Computed values

Calculations on the (100) facet of ordered Hf0.5Ti0.5O2 (C2/m, #12) (10.1 Å film) with GGA-PBEsol yield a theoretical band gap of 2.32 eV. Measurements on Hf0.5Ti0.5O2 (orthorhombic, Pbcn) find an optical gap of 3.42 eV (nanostructure, nanocrystalline sputtered film, allowed indirect transition, optical transmission). Calculations on Pb2MgMoO6 (lead magnesium molybdenum oxide) (I4/m, #87) with HSE06 yield a theoretical band gap of 2.27 eV. Calculations on the (100) facet of FeNiB2 (iron nickel boride) (Pmn21, #31) (7.7 Å film) with r²SCAN (remark: doubtful) yield a theoretical band gap of 0.00 eV. With TPSS, we obtain for Ta2Nb2C3N (P3m1, #156) a theoretical band gap of 0.00 eV. Calculations on the (11-20) facet of ordered In0.5Ga0.5As (P3m1, #156) (4.1 Å film) with r²SCAN yield a theoretical band gap of 2.03 eV. When In0.5Ga0.5As (alloy, F-43m) is measured, the band gap is 0.72 eV (polycrystal, 300 K, direct, n = 5e16 to 2.5e18 cm-3, photoconductivity). Calculations on the (11-20) facet of Cu-Zn compound Cu6Zn (R-3m, #166) (3.8 Å film) with WC yield a theoretical band gap of 0.00 eV. Calculations on the (0001) surface of GaAlO3 (R-3) (17.9 Å film) with GGA-PBE yield a theoretical band gap of 3.57 eV. In experiments on GaAlO3 (alloy, R-3c), the band gap is 6.45 eV (film, XPS energy-loss onset). With HSE06@PBE, we obtain for a (110) film of ZnSnSb2 (about 9 Å thick, with P for the outermost Sb) a theoretical band gap of 0.75 eV. With r²SCAN, we obtain for the (001) facet of PtS2 (platinum sulfide) (Pa-3, #205) (8.7 Å film) (remark: doubtful: the cells may differ in a second way, such as a distortion that only some of them made, so their differences needn't come from the stated change) a theoretical band gap of 0.54 eV. Experiment gives bulk PtS2 (P-3m1) a band gap of 0.95 eV. With HSE06@PBE, we obtain for zinc-blende ZnS a theoretical band gap of 3.15 eV. When ZnS (F-43m) is measured, the band gap is 3.6 eV (sphalerite, at Γ). With HSE06@PBE, we obtain for a two-dimensional (2D) nanosheet of ordered As2Te1.5Se1.5 a theoretical band gap of 1.58 eV. Calculations on the (010) surface of CoNiAl5 (Cm) (4.2 Å film) with r²SCAN yield a theoretical band gap of 0.00 eV. Calculations on ordered CuIn0.5Al0.5O2 (P-3m1, #164) with PBE+D3(BJ) yield a theoretical band gap of 0.75 eV. Calculations on a (100) film of TaW (about 10 Å thick) with RPBE yield a theoretical band gap of 0.00 eV. Calculations on alpha-GeSe (Pnma) with rSCAN yield a theoretical band gap of 0.82 eV. Experiment gives it a band gap of 1.13 eV (single crystal, room-temperature absorption). Calculations on the (11-20) facet of AgCrS2 (silver chromium sulfide) (R3m, #160) (7.1 Å film) with LDA yield a theoretical band gap of 0.00 eV. With HSE06, we obtain for TiSnSiO6 (P1, #1) a theoretical band gap of 5.21 eV. With LDA (VWN), we obtain for the (111) facet of L12 Pd3Fe (4.4 Å film) a theoretical band gap of 0.00 eV. Experiment gives bulk Pd3Fe (Pm-3m) a band gap of 0 eV (a metal, no gap). Calculations on the (100) surface of bct Sn (I4/mmm) (9.9 Å film) with GGA-PBEsol yield a theoretical band gap of 0.00 eV. In experiments on bulk Sn (Fd-3m), the band gap is 0 eV (at an unstated temperature). With HSE06, we obtain for Cs2CoNiCl6 (cesium cobalt nickel chloride) (P-3m1, #164) a theoretical band gap of 4.24 eV. With HSE03, we obtain for YScN2 (yttrium scandium nitride) (P4/mmm, #123) a theoretical band gap of 0.81 eV. Calculations on the (010) facet of TiSi2 (titanium silicide) (Immm, #71) (15.4 Å film) with r²SCAN yield a theoretical band gap of 0.00 eV. As measured, bulk TiSi2 (Fddd) has a band gap of 0 eV (a metal, no gap). With HSE06@PBE, we obtain for the (11-20) facet of B4 ZnO (8.2 Å film) a theoretical band gap of 2.95 eV. When bulk ZnO (wurtzite, P63mc) is measured, the band gap is 3.37 eV (bulk). Calculations on Sb2Te3 (R-3m, #166) with HSE06 (remark: doubtful: the step to a band edge, which was taken from another method's bands, may not hold here) yield a theoretical band gap of 0.00 eV. Measurements on Sb2Te3 (R-3m) find a band gap of 0.3 eV (tetradymite, 298 K).